Calculations on Mg3 P2 [P-3m1] with r2SCAN+rVV10 yield a volume per atom of 19.3 Å³ per atom. Measurements on Mg3 P2 (Pn-3m) find a volume of 20.75 Å³/atom (diffraction).
Calculations on Ba2InTaO6 [Fm-3m] with r2SCAN+rVV10 yield a volume per atom of 14.2 Å³ per atom.
With r²SCAN, we obtain for Hf1 Ti2(11-22) surface [P6/mmm] a WF of 3.80 eV.
With r2SCANh, we obtain for Mo8 O48 Pr1 Sc15 [Fmm2] (remark: 4f levels left out) a calculated Eg^SOC of 2.90 eV.
Calculations on Cd2Zn3S5 [C2] with G0W0 with spin-orbit coupling yield a calculated band gap of 3.00 eV.
With r2SCAN+rVV10, we obtain for the (11-1) surface of NaSbBr4 [P2/c] an E_vac − E_VBM of 6.55 eV.
With r2SCAN+rVV10, we obtain for CdHfCl6 [P-31c] a modulus of rigidity of 8 GPa and a tensile modulus of 21 GPa.
With evGW0, we obtain for Ag2 S3 Si1 Te1 Zn1 [Cm] a calculated band gap of 1.94 eV.
Calculations on Hf1 La1 O4 Tl1 [P4/nmm] with r2SCAN+rVV10 yield a total magnetic moment per atom of 0.00 μB/atom.
Calculations on α-SrSiO3 with r²SCAN yield a static dielectric constant of 7.2. Experimentally, it has a static permittivity of 7 (approximate value).
Calculations on Nb2 O7 Sn2(001) surface [C2/m] with r²SCAN yield a surface energy γ of 0.21 J m⁻².
Calculations on Bi2 Ge3 Te6 [R3m] with r2SCAN+rVV10 yield a volume per atom of 30.5 Å³ per atom. As measured, it has a volume of 28.37 Å³/atom (diffraction).
With r2SCAN+rVV10, we obtain for Cd1 Ge2 P4 Zn1(101) surface [I-4] a surface energy γ of 0.94 J m⁻².
Calculations on Ag16 B8 Ga8 S31 Se1 [P1] with r2SCANh yield a total magnetic moment per atom of 0.00 μB/atom.
With r²SCAN, we obtain for Ge2 Hf1 Ni3(401) surface [C2/m] a surface energy γ of 1.70 J m⁻².
Calculations on Sr3YMg8(PO4)8 [P3] with PBE0 yield a calculated minimum direct energy gap of 2.50 eV, a mass density of 3.06 g/cm³ and an E_compound − E_competing phases of 55 meV/atom.